Calculated properties

Formula & Space group & Case & measured & Theory & Remark & Result \\
\hline
rhombohedral TiZrCN & R3m & Se-on-N substitution (Se$_\text{N}$), substitution level 1/7 & - & DFT (PBEsol) & - & substitutional energy 3.52 eV \\
rhombohedral sodium metaniobate (NaNbO$_3$) & R3c & - & NaNbO3 (orthorhombic perovskite, Pbcm): formation enthalpy -1299 kJ/mol (powder, 298 K, oxide melt solution calorimetry with thermochemical cycle) & RPA@r2SCAN & - & formation energy from the elements -2.67 eV per atom \\
MgCd$_2$HgTe$_4$ & - & (11-20) film, thickness of about 9 Å, with substitution of the outermost Te by S & - & HSE06 hybrid DFT & - & theoretical bandgap energy 1.74 eV \\
monoclinic NaLaNiWO$_6$ & P2$_1$/m & - & - & HSE06 hybrid DFT & - & theoretical largest E$_g$ near the Fermi energy 4.056 eV; theoretical energy separation between the highest filled and lowest empty states 4.056 eV; max. atomic spin moment m$_s$ 1.741 μ_B \\
monoclinic WAl$_3$ & C2/m & Zr-on-W substitution (Zr$_\text{W}$) (11-fold site), doped with 25% zirconium & - & r2SCAN meta-GGA & - & lattice constant a 16.58 angstrom; lattice constant b 3.669 angstrom; cell parameter along the c axis 8.402 angstrom; mean distance between the dopant and its 11 nearest neighbours 2.857 angstrom; ΔV$_{atom}$/V$_{atom}$ 4.096 % \\
BaZn2Al5 & Immm & - & - & r2SCAN meta-GGA & - & lattice constant a 4.264 angstrom; lattice constant b 7.347 angstrom; cell parameter along the c axis 10.19 angstrom; crystallographic density D$_x$ 4.192 g cm⁻³; mean NN distance 2.659 angstrom; mean bond length at the Al site for 2-fold coordination 2.611 angstrom \\
cubic Sr$_2$TiSnO$_6$ & Fm$\bar{3}$m & - & - & r2SCAN meta-GGA & - & formation energy from the elements -2.99 eV per atom \\
(010)-oriented orthorhombic In$_2$GaP$_2$Sb surface & Imm2 & film thickness 12.5 Å & - & HSE06 hybrid DFT & - & γ$_{surf}$ 0.68 J/m² \\
MgAs2O6 & P-31m & (11-20) surface, 9.6 Å film & - & DFT-LDA & doubtful: it includes the strain energy of another functional's geometry & γ$_{surf}$ 1.71 J/m² \\
rhombohedral Ga$_2$SnI$_6$ & R3 & sheet, 2-layer slab & - & r2SCAN+D3(BJ) & - & E$_{vac}$ − E$_{CBM}$ 3.56 eV \\
trigonal In$_3$AlN$_4$ & P3m1 & - & - & rVV10 & - & theoretical energy separation between the highest filled and lowest empty states 0.000 eV \\
trigonal Ta$_5$CdSe$_{12}$ & P31m & two widely spaced dopants & - & rVV10 & - & lattice constant a 6.228 angstrom; cell parameter along the c axis 25.84 angstrom; shortest Cd–Cd distance 10.27 angstrom \\
CoNiCu & P4/nmm & - & - & DFT (PBEsol) & - & elastic constant C$_{13}$ 178.2 GPa; elastic constant C$_{33}$ 272.5 GPa; elastic constant C$_{44}$ 131.0 GPa; max. atomic spin moment m$_s$ 1.657 μ_B; Poisson's ratio (Voigt–Reuss–Hill average) 0.313; isotropic aggregate V$_P$ 5.925 km s⁻¹ \\
TaNbAs4 & P1 & - & - & PET-OMat-S (machine-learned potential) & - & Hill shear modulus 79.09 GPa; Young's modulus (Voigt–Reuss–Hill average) 193.2 GPa; Poisson's ratio (Voigt–Reuss–Hill average) 0.221; isotropic aggregate V$_P$ 5.069 km s⁻¹; polycrystalline transverse sound velocity 3.033 km s⁻¹; elastic Debye temperature θ$_D$ 378.1 K \\
(110)-oriented tetragonal WPd$_5$Cu$_4$ surface & P4/mmm & film thickness 5.9 Å & - & EAM (force field) & - & γ$_{surf}$ 1.69 J/m² \\
cubic TaMn$_2$Ge & Fm$\bar{3}$m & - & - & rMS-RPBEl & - & magnetic moment 1.27 μB/atom \\